Simulation summary

Crystal, Space group, System, Functional, Remark, V/N [Å³/atom], expt.
Hg2Be3Se3Te2, Cm, -, r²SCAN, -, 24, -
Ti4Mo3, R-3m, -, r²SCAN, -, 16, -
Na2ZnBr4, Cmmm, -, r²SCAN, -, 28, Na2ZnBr4 (Pnma): volume = 29.81 Å³/atom (diffraction)
CoPdSn2, P-3m1, -, PET-OMat-S (machine-learned potential), -, 19, -
Li4Sn2S5O, Cm, -, SevenNet-0 (machine-learned potential), -, 20, -
HfRhGa, P-62m, -, HSE, -, 16, -
HgInSb, C2/m, -, TM, -, 26, -
GaBSbAs, Pmm2, -, MACE-MPA-0 (machine-learned potential), doubtful: it relaxed to a cell whose proportions differ from the given one's by over 8%, 20, -
CClN, Pmmn, P = 3 GPa, HSE06+D3, -, 17, CClN (Pmmn) at ambient pressure: volume = 21.63 Å³/atom (diffraction)
AcRuCoO6, P312, -, GGA-PBEsol, -, 13, -
MgY2, I4/mmm, -, optB86b-vdW, -, 28, -
NiAs-type MgTe, P63/mmc, uniaxial strain ε = -1% along [1-100], LDA, -, 25, unstrained MgTe (P63mc): volume = 33.00 Å³/atom (diffraction)